Compound  Symmetry  Case  Functional  Remark  Result  experiment
Lu₃InN₄  C2/m, #12  neutral point defect Nᵢ, 32-atom supercell  r2SCAN meta-GGA  -  net spin magnetization integrated over the cell 1 μ_B; max. atomic spin moment m_s 0.181 μ_B  -
FeRu  P4/mmm  -  MACE-MPA-0 (machine-learned potential)  -  B_0 189 GPa  -
(11-20) Al₂PAs surface  P3m1, #156  thickness t = 15.7 Å  HSE06@PBE  -  ionisation energy 5.83 eV  -
(11-20) MnZnTe₂ surface  R3m, #160  thickness t = 4.3 Å  DFT (PBE)  not the ground state  max. atomic spin moment m_s 4.548 μ_B  -
Nb2WRuN3  Imm2  (100) surface, 8.4 Å film  DFT (PBEsol)  -  E_vac − E_F 3.73 eV  -
HfZrSe4  P-3m1  Mo substituting for Hf, under +1.5% of biaxial strain in the (0001) plane, 1 in 4  rev-vdW-DF2  -  calculated occupied-unoccupied gap 0.000 eV  -
HfTi₃O₈  Immm, #71  point defect Nb(Ti) (site 2 of 2), 1-in-9 replacement  DFT (PBEsol)  -  a 6.050 Å; cell parameter along the b axis 6.590 Å; lattice parameter c 6.607 Å; average distance from the impurity site to the 6 nearest atoms 1.987 Å; volumetric strain based on volume per atom 1.182 %  -
(11-20) Ta₂BP surface  R-3m, #166  thickness t = 5.0 Å  r2SCAN meta-GGA  -  surface energy per unit area 2.58 J/m²  -
(0001) α-quartz silicon(IV) oxide surface  -  thickness t = 7.3 Å  DFT (PBE)  -  electron affinity χ 4.97 eV  SiO2 (phase not stated): electron affinity 0.9 eV
Cd2Al4Se3S5  Cm  -  PET-MAD-S 1.6 (machine-learned potential)  -  ΔH_f -1.07 eV atom⁻¹  -
YNiAl  P31m, #157  -  DFT-LDA  -  density of states within about 0.4 eV of the Fermi energy 0.719 states/eV per atom  -
InAlPAs  R3m  (11-20) surface, 6.1 Å film  HSE06 hybrid DFT  -  calculated band gap 1.08 eV  -
Fe  -  (0001) film, about 10 Å thick, with Co for the outermost Fe  DFT (PBEsol)  doubtful  E_vac − E_F 5.25 eV  -
CaMgGe2Si2  R3m  -  DFT-LDA  -  density of states within about 0.4 eV of the Fermi energy 0.221 states/eV per atom  -
MgZnO₂  Cm, #8  point defect Se(O) (site 1 of 8), 1-in-16 replacement  DFT (PBE)  -  calculated widest gap in the density of states around E_F 0.943 eV; calculated occupied-unoccupied gap 0.943 eV  MgZnO2 (alloy, P63mc): band gap 4.5 eV (film)
Zn2SSe  P63mc  (10-10) surface, 6.8 Å film  PBE+D3  doubtful: it includes the strain energy of another functional's geometry  surface energy per unit area 0.61 J/m²  -
Ga₂AlInO₆  R3, #146  -  SevenNet-l3i5 (machine-learned potential)  -  B_0 188 GPa  -
InGaP₂  P3m1, #156  point defect Si(In) (site 1 of 2), 1-in-8 replacement  MACE-MPA-0 (machine-learned potential)  -  energy of substitution 0.39 eV  -
K2NaSbS4  I-42m  -  r2SCAN meta-GGA  doubtful  effective mass of electrons 0.98 m₀  -
(10-10) Sc₂YN₃ surface  P-3m1, #164  thickness t = 11.3 Å  DFT (PBE)  -  density of states within about 0.2 eV of the Fermi energy 0.315 states/eV per atom  -
ZrAsBr  P3m1, #156  two-dimensional crystal, 1L  PW91  doubtful  hole conductivity effective mass (directional harmonic mean) 0.737 m₀  -
SiSn  R-3m, #166  -  DFT (PBEsol)  -  density of states within about 0.4 eV of the Fermi energy 0.258 states/eV per atom  -
(010) SnGeN₂ surface  Ima2, #46  thickness t = 7.7 Å  r2SCAN meta-GGA  -  calculated band gap 1.55 eV  -
vanadyl molybdate (VMoO₅)  P4/n, #85  -  vdW-DF-cx  -  magnetic moment 0.13 Bohr magnetons per atom  -